Formula; Symmetry; Case; Theory; Calculated smallest direct gap [eV]; measured
Cd5Se4Te; I-4m2, tetragonal; -; HSE06; 1.392; CdSe0.8Te0.2 (alloy, P63mc): band gap 1.56 eV (film, optical absorption)
AgCu3O2; R-3m; -; HSE06; 2.010; -
rhombohedral Bi2Se3; R-3m; -; PBE0; 1.107; band gap 0.3 eV (quintuple-layer structure, ARPES)
HgBr2; P4_2/nmc, tetragonal; (001) biaxial strain, ε = -2%; GW (G0W0 from PBE); 2.444; unstrained HgBr2 (Cmc21): band gap 3.6 eV
CaAg2GeO4; I-42m, tetragonal; [100] axis strained uniaxially by +1.6%; PBE0@PBE; 2.671; -
CsTlCl3; Fm-3m, cubic; uniaxial ε_[111] = +2%, ε⊥ = 0; PBE; 1.622; -
GeBiSbTe4; -; freestanding sheet; PBE; 0.531; -
Cd2MgS3; P3m1, trigonal; (0001) biaxial strain, ε = +1.2%; WC; 1.456; -